GGA-PBEsol run on Heusler MnCo2Si [Fm-3m], +1% biaxial strain in the (111) plane finished: volume = 11 Å³ per atom [measured: unstrained MnCo2Si (Fm-3m): volume 11.09 Å³/atom (diffraction)]
r2SCAN+D4 run on kyanite (Al2SiO5) [P-1], -0.8% uniaxial strain along [100] finished: hole mass (harmonic mean over directions) = 2.445 m_e
r2SCAN+D3(BJ) run on monoclinic C3H3ClN2O3 [P2_1/m] finished: mean electron mass = 4.16 electron masses
EAM (force field) run on rhombohedral CoPd [R-3m], P = 10 GPa finished: volume = 13 Å³ per atom
DFT-LDA run on orthorhombic Ir3WO8 [Immm] finished: density of states within about 0.4 eV of the Fermi level = 0.445 states/eV per atom, spin polarisation near the Fermi level = 0.51 %, largest spin moment on one atom = 0.073 μB
PET-OMAD-S (machine-learned potential) run on rhombohedral Sc2InSe [R3m] finished: energy of formation = -1.0 eV per atom
HISS run on ludlockite PbFe4As10O22, -1% equibiaxial strain in (001) (remark: not the ground state) finished: calculated band gap = 3.2 eV
BLYP run on tetragonal Ti4PdCu [P4/mmm] finished: energy of formation = -0.3 eV per atom
rev-vdW-DF2 run on In2Ga2S3Se [R3m] finished: hole mass (harmonic mean over directions) = 0.260 m_e
r²SCAN run on tetragonal TaIr3Al2 [P4/mmm], P = 5 GPa finished: calculated band gap = 0.0 eV
SOGGA run on tetragonal Ta2Ga [I4/mmm] finished: density of states within about 0.2 eV of the Fermi level = 0.769 states/eV per atom, mean Fermi velocity = 3.271 10⁵ m/s, shear modulus (Hill average) = 85.15 GPa, Young's modulus (Hill average) = 222.7 GPa, elastic constant C11 = 261.8 GPa, elastic constant C12 = 184.9 GPa
HSE run on rhombohedral CdTl4P4Se [R3m], under uniaxial strain of +3.6% in the [1-100] direction finished: calculated band gap = 0.0 eV
r2SCAN+rVV10 run on monoclinic CoAlCl6 [C2/c] finished: energy of formation = -1.4 eV per atom
DD-r2SCANH run on perfluoromethane phase II finished: calculated band gap = 17.3 eV
MACE-MPA-0 (machine-learned potential) run on monoclinic MoCo2NiSi5 [Cm] (remark: without LO-TO splitting) finished: top optical phonon = 347 cm⁻¹
HSE run on cubic perovskite potassium metaniobate, under uniaxial strain of +3% in the [001] direction finished: calculated band gap = 2.8 eV
GGA-PBEsol run on orthorhombic RhCo2Ni [Pmm2], +0.75% equibiaxial strain in (001) finished: lattice constant a = 2.570 Å, lattice constant b = 4.092 Å, lattice constant c = 4.360 Å, density = 10.12 g/cm³, mean distance to the nearest neighbour = 2.483 Å, shortest distance from Co to its first shell of neighbours = 2.457 Å
HSE run on monoclinic Rb4RuO4 [C2/m] finished: volume = 22 Å³ per atom
MACE-MPA-0 (machine-learned potential) run on Zr6FeSb2 [P-62m] finished: volume = 21 Å³ per atom
WC run on orthorhombic Pb2SnHf3O9 [Cmmm] (remark: doubtful: it includes the strain energy of another functional's geometry) finished: energy of formation = -2.5 eV per atom
MEAM (force field) run on tetragonal MnFe6Co [P4/mmm], under uniaxial strain of -1.5% in the [001] direction finished: volume = 12 Å³ per atom
DFT-LDA run on triclinic C2H7N3S2 [P-1] finished: mean electron mass = 1.60 electron masses
r2SCAN+rVV10 run on monoclinic Mo4Rh8Co3Ir [Cm] finished: density of states within about 0.4 eV of the Fermi level = 0.653 states/eV per atom, spin polarisation near the Fermi level = 5.35 %, largest spin moment on one atom = 1.705 μB
rev-vdW-DF2 run on monoclinic auric chloride (AuCl3) [P2_1/c], +3% equibiaxial strain in (001) finished: calculated band gap = 1.1 eV